[r2SCAN] Sb₂XeF₁₂ (#4): r2SCAN-calculated gap in the absence of spin-orbit effects = 3.39 eV
[r2SCAN] CoP2 (P21/c): r2SCAN-calculated gap in the absence of spin-orbit effects = 0.56 eV; vs experiment: band gap 0.34 eV (powder, temperature dependence of resistivity)
[r2SCAN] YCuHfS₄ (#74): r2SCAN-calculated gap in the absence of spin-orbit effects = 0.27 eV
[r2SCAN] C₁₀H₂₄BrN₂NaO₅ (#5): r2SCAN-calculated gap in the absence of spin-orbit effects = 5.56 eV